compound  symmetry  system  method  result  measured
ordered Mg0.5Zn0.5S  P-4m2  -  G0W0@r2SCAN (with r2SCAN's spin-orbit coupling added)  theoretical G0W0+SOC direct band gap 4.51 eV; theoretical minimum direct gap minus fundamental gap from G0W0 with spin-orbit coupling 0.00 eV  -
Mg3MoO6  R3  -  r2SCAN  orientationally averaged coefficient of linear thermal expansion αL at room temperature from fully quasiharmonic r²SCAN calculations 10.0 ppm/K; absolute ratio of negative- to positive-Grüneisen mode contributions to thermal expansion at room temperature, calculated with r²SCAN 0.00 %  -
NaSr9Fe5Mo5O30  C2  -  r2SCAN+U  E_f -2.49 eV per atom  -
MnVO4  Imma  -  r2SCAN  volumetric mass density 4.55 g/cm3; energy relative to the most stable decomposition products 8 meV per atom; cohesion energy 5.55 eV per atom  -
Pt3Ge  C2/m  (110) surface  the study of adsorption in BEEF-vdW (on RPBE's structures)  standard deviation σ_BEEF of the binding energy of adsorbed CO 0.18 eV  -
Mn3TeO8  P1  -  r2SCAN+U  E_f -1.68 eV per atom  -
Cr2GaC MAX phase  -  -  PBEsol  K0 191 GPa  bulk modulus = 188 GPa (powder, synchrotron XRD in a diamond anvil cell to 50 GPa)
ScNiCu  Cmcm  (0 2 1) surface, no spin  r2SCAN  surface formation energy 1.68 J m-2  -